Simulation summary

According to r²SCAN+U, FeAl2O4 (space group I41/amd) has a cell volume per atom of 9.7 Å³ per atom. As measured, FeAl2O4 (Fd-3m) has a volume of 9.69 Å³/atom (diffraction). At the r²SCAN level, VBaO3 (space group Pm-3m) shows a bulk modulus B of 187 GPa. According to r²SCAN+U, iron ludwigite (Fe3O5B) (space group Pbam) has a maximum on-site magnetic moment of 3.97 μB, a magnetization of 0.00 T and an E(lowest non-FM order) − E(FM) of -55 meV per magnetic atom. As measured, Fe3O5B (low-temperature charge-ordered ludwigite, doubled c, Pnma) has an ordered moment of 4 μB (for Fe, 10 K, neutron powder diffraction). At the r²SCAN level, MgTe6O13 (space group R-3) shows a net spin moment of 0.00 μB/atom. At the r²SCAN level, Cu3AsTe4 (space group I-42m) shows a cell volume per atom of 26.5 Å³ per atom. According to r²SCAN, Rh2MgSm2 (space group Immm) has a density of 8.16 g/cc, an E_compound − E_competing phases of -4 meV per atom and a density of states at the Fermi level of 0.56 per eV per atom. At the r²SCAN+rVV10 level, LiSi2N3 (space group Cmc21) shows a shear modulus of 132 GPa and a modulus of elasticity of 314 GPa. According to r²SCAN, the (210) surface of MoCoP (space group Pnma) has a vacuum work function of 4.61 eV. At the G₀W₀@r²SCAN level, Hf3O3N2 (space group Cmcm) shows a min. Eg^dir (G0W0, r2SCAN start) of 5.17 eV and an offset of the smallest direct gap above the band gap in G0W0 starting from r2SCAN of 0.18 eV. At the the RPA on a reaction (on r²SCAN's orbitals, with some energies from r²SCAN) level, Sc4H7 (space group P-43m) (remark: from its rivals) shows a RPA mean reaction energy for full H2 release of 2.05 eV per molecule. According to AFQMC on cohesion (against r²SCAN), Sr3AlN3 (space group P63/m) has a ΔE_coh (AFQMC − DFT) of -0.07 eV/atom. According to r²SCAN, an YScB2O6(10-14) slab (space group R-3) has a surface energy per unit area of 0.93 J/m². According to the RPA on formation and cohesion (on r²SCAN's orbitals), Rh8V (space group I4/mmm) has a random-phase-approximation (RPA) formation energy of -0.178 eV/atom. According to r²SCAN+DMFT at 600 K, paramagnetic, SnGaNi6 (space group P4/mmm) (double counting: following, bands: r2scan, kelvin: 600) has a charge gap of the paramagnetic DMFT solution of 0.0 eV. At the r²SCAN level, a Ti5MgN6(1 3 1) slab (space group C2/m) shows a surface energy per unit area of 1.45 J/m². At the HSE06 level, Ti4Ba3O9 (space group R-3m) shows a calculated smallest direct band-gap energy Eg,dir of 1.64 eV, a density of 5.80 g/cc and an E_compound − E_competing phases of 60 meV per atom.